DFT results

## In7 Ir2 Y1 (I4/mmm)
DFT (r2SCAN) results
mean atomic volume: 22.6 Å³ per atom

## ordered Cs₀.₅Rb₀.₅Cl (R3̄m)
DFT (r2SCAN) results
mean atomic volume: 39.5 Å³ per atom

## ThZn4 (I4/mmm)
DFT (PBE) results
mean atomic volume: 18.9 Å³ per atom
measured: volume = 18.91 Å³/atom (diffraction)

## La3BeO (Pm-3m)
DFT (r2SCAN) results
mean atomic volume: 24.8 Å³ per atom

## Sr2GdNbO6 (P21/c)
DFT (r2SCAN) results
mean atomic volume: 14.3 Å³ per atom

## Mg1 Mn2 Te3 (P4/nmm)
r2SCAN+rVV10 results
mean atomic volume: 30.1 Å³ per atom

## Al9 Mn8 Si7 (P4mm)
DFT (r2SCAN) results
mean atomic volume: 12.0 Å³ per atom

## Bi1 Li1 Sr1 (Pnma)
DFT (r2SCAN) results
mean atomic volume: 29.0 Å³ per atom

## I3 Rb1 Ti1 (P6₃/mmc)
r2SCAN+rVV10 results
mean atomic volume: 37.7 Å³ per atom
measured: I3 Rb1 Ti1 (P63cm): volume = 38.58 Å³/atom (diffraction)

## Cl3 Os2 Re1 S4 (Cm)
DFT (PBE) results
mean atomic volume: 32.3 Å³ per atom

## Cr1 F3 K1 (I4/mcm)
r2SCAN+U+rVV10 results
mean atomic volume: 14.4 Å³ per atom
measured: volume = 14.69 Å³/atom (diffraction)

## Al4 Co1 Fe4 W1 (P4/nmm)
DFT (r2SCAN) results
mean atomic volume: 11.7 Å³ per atom

## Ta1 Te4 Ti1 (P2/c)
r2SCAN+rVV10 results
mean atomic volume: 27.4 Å³ per atom

## Ce3B12N2 (I4/mmm)
DFT (r2SCAN) results
mean atomic volume: 11.0 Å³ per atom

## Bi1 Ce1 F2 Se2 (R3̄m)
r2SCAN+rVV10 results
mean atomic volume: 23.5 Å³ per atom

## Mg2Ni5In3 (R-3m)
DFT (PBEsol) results
mean atomic volume: 14.3 Å³ per atom